Simulation summary

Compound, Symmetry, Case, measured, Theory, Volume [Å³/atom]
HgBe7S5Se3, P3m1, -, -, r2SCAN+SOC, 16.6
ordered AlP0.75Sb0.25, Amm2, -, -, vdW-DF3-opt2, 22.7
ordered BeZn2STe0.5Se1.5, C2, -, -, MACE-MPA-0+D3(BJ) (machine-learned potential), 20.4
Ag2Al5, C2/m, -, -, LDA, 16.0
BaSi2 (barium silicide), P6/mmm, (11-20) in-plane biaxial strain of -2%, unstrained BaSi2 (P6/mmm): volume 26.87 Å³/atom (diffraction), SevenNet-0 (machine-learned potential), 25.4
CaIn2O4 (calcium indium oxide), Cmcm, (100) in-plane biaxial strain of +1%, -, PBEsol, 12.8
intermetallic NbIrCo4, F-43m, -, -, PBEsol, 11.9
ordered Hg0.75Zn0.25S, I-42m, -, -, r2SCAN, 24.2
NiSiGe, Pmn21, -, -, PBEsol, 14.2
MgPbSe2, P-3m1, -, -, CAM-B3LYP, 25.3
InAlMo2O8, P-3m1, -, -, PBEsol, 16.0
ordered Zr0.5Ti1.5Pd, Amm2, -, -, PET-OMat-S (machine-learned potential), 17.2